Ta7Mo in R-3m, no. 166 (uniaxial [1-100] strain of +2.4%) was studied in r²SCAN, where its unit-cell edge length a equals 4.709 Å, its cell length c equals 22.71 Å, its D_calc equals 15.84 g/cm³, its mean NN distance equals 2.801 Å, its shortest Mo–neighbor distance in the first coordination shell equals 2.776 Å and its first-shell Mo bond distance (max.) equals 2.895 Å.

Mn14CrCo in P4/mmm (at 8 GPa) was studied in r²SCAN, where its unit-cell edge length a equals 4.883 Å, its cell length c equals 6.859 Å, its D_calc equals 8.935 g/cm³, its mean NN distance equals 2.425 Å, its shortest Cr–neighbor distance in the first coordination shell equals 2.442 Å and its first-shell Cr bond distance (max.) equals 2.450 Å.

Within r²SCAN, Ag3InSnBi in R3, no. 146 is found to have a unit-cell edge length a of 5.872 Å, a cell length c of 13.68 Å and a D_calc of 9.343 g/cm³.

Within PBEsol, TaRhCoZn in F-43m, no. 216 is found to have a unit-cell edge length a of 6.002 Å, a D_calc of 12.54 g/cm³, a mean NN distance of 2.599 Å, a shortest Rh–neighbor distance in the first coordination shell of 2.599 Å and a first-shell Rh bond distance (max.) of 2.599 Å.

Within r²SCAN+rVV10, VSn3S4Te4 in P3m1, no. 156 is found to have a unit-cell edge length a of 3.763 Å, a cell length c of 25.75 Å, a D_calc of 5.499 g/cm³ and a mean NN distance of 2.684 Å.

Within HSE06, B4SbAsP2 in Pm, no. 6 is found to have a unit-cell edge length a of 5.815 Å, a b-axis length of 3.340 Å, a cell length c of 11.09 Å, a D_calc of 4.653 g/cm³, a mean NN distance of 2.005 Å and a β angle of the conventional unit cell of 90.07 °.

Ge13SiC2 in Cm (-3% uniaxial strain along [001]) was studied in r²SCAN, where its unit-cell edge length a equals 25.75 Å, its b-axis length equals 3.844 Å, its cell length c equals 6.396 Å, its D_calc equals 5.388 g/cm³, its mean NN distance equals 2.223 Å and its shortest Si–neighbor distance in the first coordination shell equals 2.313 Å.

Cu2HgSnS2Se2 in P1 (at 4 GPa) was studied in r²SCAN, where its unit-cell edge length a equals 6.793 Å, its b-axis length equals 6.848 Å, its cell length c equals 7.894 Å, its D_calc equals 6.385 g/cm³, its mean NN distance equals 2.338 Å and its shortest Sn–neighbor distance in the first coordination shell equals 2.428 Å.

Experiment gives Li3TaO4 (C2/c) a = 8.508, b = 8.516, c = 9.338 Å (diffraction, on the paper's own axes). Within HSE06, beta-Li3TaO4 (uniaxial [100] strain of -2%) is found to have a unit-cell edge length a of 8.324 Å, a b-axis length of 8.555 Å, a cell length c of 9.298 Å, a D_calc of 5.957 g/cm³, a mean NN distance of 1.970 Å and a shortest Li–neighbor distance in the first coordination shell of 2.020 Å.

Cu2ZnGeS3Te in Cm, no. 8 (50% unlike-species pairs, P1 ordering) was studied in r²SCAN, where its unit-cell edge length a equals 7.653 Å, its b-axis length equals 7.787 Å, its cell length c equals 6.694 Å, its D_calc equals 4.960 g/cm³ and its mean NN distance equals 2.326 Å.

Within r²SCAN, ordered Hf0.5Ti0.5MoSi2 in Pmm2, no. 25 (external pressure of 6 GPa) is found to have a unit-cell edge length a of 3.141 Å, a b-axis length of 7.871 Å, a cell length c of 4.800 Å, a D_calc of 7.425 g/cm³, a mean NN distance of 2.567 Å and a shortest Hf–neighbor distance in the first coordination shell of 2.670 Å.

PtNO2F6 in Cmmm, no. 65 was studied in r²SCAN+D3(BJ), where its unit-cell edge length a equals 6.538 Å, its b-axis length equals 6.876 Å, its cell length c equals 5.538 Å, its D_calc equals 4.736 g/cm³, its mean NN distance equals 1.672 Å and its shortest F–neighbor distance in the first coordination shell equals 1.895 Å.

Measurements on RuAl2 (Fddd) find a = 8.011, b = 4.716, c = 8.788 Å (orthorhombic TiSi2 type, ceramic, powder XRD, on the paper's own axes) and a density of 6.206 g/cm³ (X-ray). TiSi2-type RuAl2 was studied in r²SCAN, where its unit-cell edge length a equals 4.706 Å, its b-axis length equals 7.979 Å, its cell length c equals 8.783 Å, its D_calc equals 6.244 g/cm³, its mean NN distance equals 2.570 Å and its shortest interatomic distance involving Ru equals 2.570 Å.

Within r²SCAN, Zr3N2 in R-3c is found to have a unit-cell edge length a of 5.649 Å, a cell length c of 15.72 Å, a D_calc of 6.921 g/cm³ and a mean NN distance of 2.268 Å.

La5As4Bi in I4/mmm, no. 139 (uniaxial [110] strain of -1%) was studied in r²SCAN, where its unit-cell edge length a equals 4.436 Å, its cell length c equals 31.46 Å, its D_calc equals 6.456 g/cm³, its mean NN distance equals 3.079 Å, its shortest Bi–neighbor distance in the first coordination shell equals 3.119 Å and its first-shell Bi bond distance (max.) equals 3.294 Å.

ordered SnS0.2SeTe0.8 in P3m1, no. 156 (under biaxial strain of -2% in the (0001) plane) was studied in r²SCAN+D3(BJ), where its unit-cell edge length a equals 3.839 Å, its cell length c equals 32.59 Å, its D_calc equals 6.110 g/cm³, its mean NN distance equals 2.766 Å, its shortest Te–neighbor distance in the first coordination shell equals 2.890 Å and its first-shell Te bond distance (max.) equals 2.898 Å.

Within HSE06+D3, C6H8B2Te4 in P-1 (at 2 GPa) is found to have a unit-cell edge length a of 4.193 Å, a b-axis length of 6.570 Å, a cell length c of 10.91 Å, a D_calc of 3.522 g/cm³, a mean NN distance of 1.393 Å and a shortest Te–neighbor distance in the first coordination shell of 1.659 Å.

CaZrN2 in R-3m, no. 166 was studied in r²SCAN, where its unit-cell edge length a equals 3.310 Å, its cell length c equals 16.79 Å, its D_calc equals 4.982 g/cm³ and its mean NN distance equals 2.316 Å.

KYbBr3 in Pm-3m, no. 221 was studied in HSE06, where its unit-cell edge length a equals 5.641 Å, its D_calc equals 4.180 g/cm³, its mean NN distance equals 3.054 Å, its shortest Yb–neighbor distance in the first coordination shell equals 2.821 Å and its first-shell Yb bond distance (max.) equals 2.821 Å.

In the lab, La3Cr2N6 (I4/mmm) shows a = 3.853, c = 20.508 Å. La3Cr2N6 in I4/mmm, no. 139 (ferromagnetic configuration) was studied in r²SCAN, where its unit-cell edge length a equals 3.856 Å, its cell length c equals 20.04 Å, its D_calc equals 6.741 g/cm³ and its mean NN distance equals 2.075 Å.

In the lab, SiSe2 (Ibam) shows a density of 3.65 g/cm³. Within HSE06+D3, SiSe2 in P-3m1 is found to have a unit-cell edge length a of 3.458 Å, a cell length c of 6.249 Å, a D_calc of 4.773 g/cm³, a mean NN distance of 2.444 Å, a shortest Se–neighbor distance in the first coordination shell of 2.444 Å and a first-shell Se bond distance (max.) of 2.444 Å.

Within PBEsol, ordered ZnSn0.5Ge0.5As0.5Sb1.5 in P1, no. 1 (external pressure of 1.5 GPa) is found to have a unit-cell edge length a of 6.019 Å, a b-axis length of 6.032 Å, a cell length c of 7.354 Å, a D_calc of 5.794 g/cm³, a mean NN distance of 2.515 Å and a shortest Sb–neighbor distance in the first coordination shell of 2.579 Å.

When Gd3RuO7 (Cmcm) is measured, a = 10.643, b = 7.345, c = 7.38 Å (diffraction, on the paper's own axes). Gd3RuO7 in Cmcm, no. 63 (under biaxial strain of -0.75% in the (010) plane) was studied in PBEsol, where its unit-cell edge length a equals 10.49 Å, its b-axis length equals 7.294 Å, its cell length c equals 7.321 Å, its D_calc equals 8.119 g/cm³, its mean NN distance equals 2.077 Å and its shortest O–neighbor distance in the first coordination shell equals 1.940 Å.

Within HSE06, MgPbP2 in I-42d, no. 122 is found to have a unit-cell edge length a of 5.952 Å, a cell length c of 11.84 Å, a D_calc of 4.649 g/cm³, a mean NN distance of 2.559 Å, a shortest Pb–neighbor distance in the first coordination shell of 2.599 Å and a first-shell Pb bond distance (max.) of 2.599 Å.